{"formula": "tetragonal rutile tin dioxide", "case": "+3% biaxial strain parallel to (001)", "lab value": "unstrained SnO2 (P42/mnm): volume 11.92 Å³/atom (diffraction)", "xc": "DFT-LDA", "mean atomic volume [A^3/atom]": 12.4}